First-principles data

Formula  Symmetry  Case  Method  Remark  Result  measured
InAlN<sub>2</sub>  #156  ordering with P3m1 symmetry, 12% of pairs unlike  GGA-PBE  -  atomic volume 13.3 Å3/atom  -
Pb<sub>4</sub>SnSe<sub>4</sub>Te  #160  under biaxial strain of -2.25% in the (0001) plane  GFN1-xTB (tight binding)  -  E(ε) − E(0) 6.757 meV atom⁻¹; mean in-plane normal stress in the tension-positive convention -1.748 GPa  -
NiPSe<sub>3</sub>  #146  -  TASK  -  largest local spin magnetic moment μ<sub>spin</sub> 1.389 μ_B  -
hexagonal diamond Si  P63/mmc  +0.5% uniaxial strain along [1-100]  modified Tersoff (force field)  -  E(ε) − E(0) 0.277 meV atom⁻¹; σ (uniaxial, tension positive) 0.879 GPa  -
In<sub>4</sub>Al<sub>3</sub>P<sub>3</sub>As<sub>4</sub>  #160  under biaxial strain of -0.5% in the (0001) plane  GGA-PBEsol  -  hole effective mass (harmonic mean over directions) 0.149 m0; E(ε) − E(0) 0.562 meV atom⁻¹; mean in-plane normal stress in the tension-positive convention -0.715 GPa  -
ZrVN<sub>2</sub>  #123  -  GGA-PBE  -  electronic density of states near the Fermi level (within about 0.2 eV) 0.718 states/eV per atom; mean Fermi velocity ⟨v<sub>F</sub>⟩ 3.993 10⁵ m/s; spin polarisation near the Fermi level 41.09 %; largest local spin magnetic moment μ<sub>spin</sub> 0.996 μ_B  -
CaZn<sub>3</sub>O<sub>4</sub>  #25  -  RPBE  doubtful  hole effective mass (harmonic mean over directions) 4.481 m0  -
S  #221  -  GGA-PBEsol  doubtful  mean Fermi velocity ⟨v<sub>F</sub>⟩ 15.05 10⁵ m/s  -
Rb<sub>2</sub>Sn<sub>2</sub>O<sub>5</sub>  #123  -  GGA-PBE  without LO-TO splitting  highest Γ-point phonon frequency 598 cm-1  -
W4SeTe7  P3m1  -  rev-vdW-DF2  -  calculated bandgap energy 0.60 eV  -
Sc3Ta2N3O4  I-4m2  -  PW91  doubtful: it includes the strain energy of another functional's geometry  ΔH<sub>f</sub> -2.04 eV atom⁻¹  -
HfNbO4  P-4m2  -  vdW-DF-cx  -  electronic density of states near the Fermi level (within about 0.2 eV) 0.648 states/eV per atom  -
tetragonal perovskite BaTiO<sub>3</sub>  -  under biaxial strain of +0.8% in the (110) plane  GGA-PBE  -  atomic volume 13.5 Å3/atom  unstrained BaTiO3 (P4mm): volume 12.86 Å³/atom (diffraction)
Nb<sub>6</sub>WC<sub>2</sub>N<sub>5</sub>  #156  under biaxial strain of +0.5% in the (0001) plane  GGA-PBEsol  -  cell parameter a 2.961 Å; c-axis lattice parameter 19.92 Å; ρ<sub>calc</sub> 9.172 g/cm3; average nearest-neighbour interatomic distance 2.201 Å; d<sub>min</sub>(Nb–first shell) 2.194 Å; longest Nb–X distance (X = first-shell neighbor) 2.303 Å  -
PbGe<sub>2</sub>SnTe<sub>5</sub>  #156  pressurized to 1 GPa  vdW-DF  doubtful  electronic density of states near the Fermi level (within about 0.2 eV) 0.473 states/eV per atom  -
ZrSiN<sub>2</sub>O  #9  -  SevenNet-l3i5 (machine-learned potential)  without LO-TO splitting  highest Γ-point phonon frequency 947 cm-1  -
WNbS<sub>2</sub>Se<sub>2</sub>  #156  under biaxial strain of -3% in the (0001) plane  PBE+D3(BJ)  -  atomic volume 18.3 Å3/atom  -
Bi<sub>4</sub>SeTe<sub>5</sub>  #8  pressurized to 4 GPa  r2SCAN+D4  -  electronic density of states near the Fermi level (within about 0.2 eV) 0.035 states/eV per atom  -
Cd8SSe7  Pm  +1.5% shear strain between [100] and [010]  MACE-MPA-0 (machine-learned potential)  -  E(ε) − E(0) 0.251 meV atom⁻¹; τ 0.180 GPa  -
Al3PAsSb  P3m1  -  r²SCAN  -  hole effective mass (harmonic mean over directions) 0.266 m0; isotropic shear modulus μ (Hill approximation) 41.54 GPa; VRH Young's modulus 104.3 GPa; C<sub>11</sub> 132.5 GPa; C<sub>12</sub> 42.11 GPa  -
Zr<sub>3</sub>SiGe<sub>2</sub>O<sub>12</sub>  #3  -  GGA-PBE  -  ΔH<sub>f</sub> -2.60 eV atom⁻¹  -
SrCd<sub>2</sub>P<sub>2</sub>  #164  -  GGA-PBEsol  -  cell parameter a 4.315 Å; c-axis lattice parameter 7.189 Å; ρ<sub>calc</sub> 5.364 g/cm3; average nearest-neighbour interatomic distance 2.712 Å  a = 4.338 Å (powder, Guinier X-ray diffraction)
SrAg2ZrSe4  Cmm2  -  r²SCAN  doubtful: it relaxed to a cell whose proportions differ from the given one's by over 8%  ΔH<sub>f</sub> -1.18 eV atom⁻¹  -
Ti<sub>2</sub>Pt<sub>2</sub>GeSi  #31  -  GGA-PBE  doubtful: the average over energy may be far from the value at the Fermi level itself, and can even change the other way  electronic density of states near the Fermi level (within about 0.4 eV) 0.478 states/eV per atom  -